hybrid DFT (HSE06) gives the neutral V_I defect in LiIO3 (#143) (supercell of 30 atoms) a computed widest gap near the Fermi level of 1.919 eV, a computed gap between filled and empty levels of 0.000 eV, a net spin moment of the cell of 1 μB and a largest spin moment on one atom of 0.094 μB. In the lab, undoped LiIO3 (P63) shows a band gap of 4.37 eV (room-temperature experimental gap).

DFT-PBE predicts that the (110) facet of Fe2PtNi (#47) (8.5 Å thick) has a work function of 4.86 eV.

DFT-PBE gives the (11-20) facet of GeC (#166) (16.3 Å thick) a work function of 4.42 eV.

DFT-PBEsol predicts that SrFe2O3 (#65) has a density of states within about 0.2 eV of the Fermi level of 0.739 states/eV per atom, a spin polarisation near the Fermi level of -63.57 % and a largest spin moment on one atom of 2.456 μB.

PET-MAD-S 1.6+D3(BJ) (machine-learned potential) predicts that the (11-20) surface of Al2AsSb (R3m) (14.6 Å film) has a surface energy of 0.79 J/m².

DFT-PBE gives the (110) facet of Au2PbP2 (#63) (12.7 Å thick) (remark: doubtful) a density of states within about 0.2 eV of the Fermi level of 0.319 states/eV per atom.

DFT (r2SCAN) gives the (11-20) surface of NaNCO (R3m) (6.9 Å film) an ionization energy of 6.51 eV.

revPBE gives Ti2HfCN2 (#139) (remark: doubtful: it includes the strain energy of another functional's geometry) a formation energy of -1.47 eV per atom.